Simulation summary

Within PET-OMat-S (machine-learned potential), trigonal TaSi4C5 (P3m1, trigonal) (remark: doubtful: the cell is unstable against strain in DFT) is found to have a bulk modulus of 201 GPa.
tetragonal ordered In2.5Ga0.5S4 (I-4, tetragonal) (+2% uniaxial deformation along [110], cell otherwise fixed) was studied in HSE, where its calculated band gap equals 0.00 eV.
Within PET-OMat-S (machine-learned potential), tetragonal ordered GaP0.8Sb0.2 (I-4m2, tetragonal) is found to have a formation energy of -0.32 eV/atom.
Within HISS, tetragonal ordered SrScIn0.75Ga0.25 (I4mm, tetragonal) (+1% uniaxial strain parallel to [110]) is found to have a volume of 31.9 Å³/atom.
Within GGA-PBEsol, cubic CuNiTiMg (F-43m, cubic) is found to have a bulk modulus of 127 GPa.
SrHgF4 (P4/mmm) was studied in SevenNet-0 (machine-learned potential) (remark: without LO-TO splitting), where its highest zone-center phonon equals 353 cm-1.
Li5VO5 (C2/m) was studied in vdW-DF-cx, where its volume equals 9.0 Å³/atom.
Within LDA (VWN), orthorhombic Pt2MnMg (Pmmm, orthorhombic) (at a pressure of 1.5 GPa) is found to have a magnetic moment of 0.00 μB/atom.
Zr2TaAuN (P4/mmm) was studied in MACE-MPA-0 (machine-learned potential), where its bulk modulus equals 182 GPa.
tetragonal Ga3La2Ca (P4/mmm, tetragonal) was studied in r2SCAN+SOC, where its density of states within about 0.2 eV of the Fermi level equals 0.680 states/eV per atom.
Within GGA-PBEsol, trigonal AlIn2N3 (P3m1, trigonal) (-1.5% uniaxial strain parallel to [0001]) is found to have an energy relative to the unstrained cell of 2.690 meV/atom and a uniaxial stress, positive in tension of -3.969 GPa.
L12 AlTi3 (Pm-3m, cubic) was studied in r²SCAN, where its density equals 4.291 g/cm³, its mean distance to the nearest neighbour equals 2.858 Å, its lattice constant a equals 4.042 Å and its mean distance from the Al site to its 12 nearest neighbours equals 2.858 Å. Experiment gives AlTi3 (P63/mmc) a density of 4.2 g/cm³.
Within r²SCAN, orthorhombic SnTi2PbO6 (Amm2, orthorhombic) is found to have a lowest optical phonon at the zone centre (negative if imaginary) of 60.36 cm⁻¹, a mean electronic relative permittivity of 5.862 and a long-wavelength refractive index (mean over directions) of 2.421.
rhombohedral YKS2 (R-3m, rhombohedral) was studied in LDA, where its volume equals 24.2 Å³/atom. Measurements on YKS2 (R-3m) find a volume of 25.54 Å³/atom (293 K, diffraction).
hexagonal TaB2 was studied in AM05, where its volume equals 9.0 Å³/atom. When it is measured, the volume is 8.90 Å³/atom (diffraction).
Within r²SCAN, orthorhombic Sc4As3S (Cmmm, orthorhombic) (-1% (001) biaxial strain) is found to have a volume of 19.5 Å³/atom.
orthorhombic TaSr2NO3 (Cmcm, orthorhombic) (-2.4% (010) biaxial strain) was studied in MACE-MPA-0 (machine-learned potential), where its volume equals 14.7 Å³/atom.
Within PET-OMat-S (machine-learned potential), tetragonal TaLaO4 (I41/a, tetragonal) (+1.2% (001) biaxial strain) is found to have an energy relative to the unstrained cell of 2.907 meV/atom and a mean in-plane stress, positive in tension of 2.644 GPa.
Within r2SCAN+D3(BJ), trigonal ZrHf2Se2Te4 (P3m1, trigonal) (-0.8% uniaxial strain parallel to [11-20]) is found to have a lowest optical phonon at the zone centre (negative if imaginary) of 16.92 cm⁻¹.
cubic ZnNiSc2 (Fm-3m, cubic) was studied in GGA-PBEsol, where its elastic constant C44 equals 47.32 GPa, its Drude plasma energy (mean over directions) equals 4.408 eV, its resistivity times mean free path, ρλ (mean over directions) equals 11.59 10⁻¹⁶ Ω m², its Poisson's ratio (Hill average) equals 0.316, its longitudinal speed of sound in a polycrystal equals 5.402 km/s and its transverse speed of sound in a polycrystal equals 2.801 km/s.
Within r²SCAN, marcasite-type FeSe2 (Pnnm, orthorhombic) (+1% (010) biaxial strain) is found to have a lowest optical phonon at the zone centre (negative if imaginary) of 151.0 cm⁻¹, a mean lattice thermal conductivity at 300 K of 23.85 W/(m K) and a mean lattice thermal conductivity at 300 K with a single isotope of each element of 28.40 W/(m K). Measurements on unstrained FeSe2 (Pnnm) find a thermal conductivity of 7.96 W/(m K) (polycrystal, 99.7% dense, 300 K, less the electrons' part, laser flash).
orthorhombic ordered Ga0.75Al0.25P0.5As0.5 (Pmm2, orthorhombic) was studied in AM05, where its volume equals 21.5 Å³/atom.
Within vdW-DF-C09, monoclinic VZrS4 (P2/m, monoclinic) is found to have a formation energy of -1.44 eV/atom.
Within PET-MAD-S 1.6+D3(BJ) (machine-learned potential), trigonal Cu3CsSe2 (P-3m1, trigonal) is found to have an elastic constant C44 of 18.58 GPa, a Poisson's ratio (Hill average) of 0.341, a longitudinal speed of sound in a polycrystal of 2.420 km/s, a transverse speed of sound in a polycrystal of 1.188 km/s and an elastic Debye temperature of 130.2 K.